{"formula": "wolframite-type MgMoO4", "sg": "P2/c", "xc": "DFT-PBEsol", "CBM effective mass [m₀]": 1.78}
{"formula": "MgYPd2", "sg": "P4/mmm, no. 123", "xc": "PET-OMat-S (machine-learned potential)", "Voigt–Reuss–Hill shear modulus [GPa]": 28.62, "Young's modulus (Voigt–Reuss–Hill average) [GPa]": 77.17, "C11 [GPa]": 106.9, "C12 [GPa]": 71.11, "C13 [GPa]": 71.83, "C33 [GPa]": 119.7}
{"formula": "MgCdZn2O4", "sg": "Cmmm", "case": "+1.5% shear strain between [010] and [001]", "xc": "N12", "remark": "without LO-TO splitting", "highest optical phonon frequency at Γ [cm^-1]": 549}
{"formula": "TlSnCl3", "sg": "R-3", "xc": "r2SCAN+rVV10", "CBM effective mass [m₀]": 0.85}
{"formula": "cubic lanthanum iron oxide", "xc": "r2SCAN+rVV10", "volume [Å3/atom]": 12, "lab value": "LaFeO3 (Pnma): volume = 12.14 Å³/atom (275 K, diffraction)"}
{"formula": "L12 TiPd3", "sg": "Pm-3m", "case": "-1.5% biaxial strain in the (111) plane", "xc": "HISS", "volume [Å3/atom]": 14, "lab value": "unstrained TiPd3 (Pm-3m): volume = 13.94 Å³/atom (diffraction)"}
{"formula": "Ta2V3Ni", "sg": "R-3m, no. 166", "xc": "vdW-DF-cx", "average DOS within approximately ±0.2 eV of the Fermi level [states/eV per atom]": 1.126}
{"formula": "N2S3O2", "sg": "C2/c, no. 15", "case": "pressure: 6 GPa", "xc": "HSE06+D3(BJ)", "computed energy band gap [eV]": 1.9}
{"formula": "FeC4O4", "sg": "Ibam, no. 72", "case": "using the RuC4O4 cell parameters", "xc": "r2SCAN+rVV10", "lowest Γ-point phonon frequency excluding acoustic modes (imaginary reported as negative) [cm^-1]": 29.21}
{"formula": "Ti2N2O", "sg": "Fmmm, no. 69", "xc": "r2SCAN+D3(BJ)-ATM", "ε(0)": 28}
{"formula": "Ca2Au2SeTeF2", "sg": "P4mm, no. 99", "xc": "AM05", "computed direct gap Eg,dir [eV]": 0.307}
{"formula": "Cs2GeCl5Br", "sg": "I4mm", "case": "-0.8% uniaxial strain along [110]", "xc": "DFT-HSE06", "computed direct gap Eg,dir [eV]": 3.229}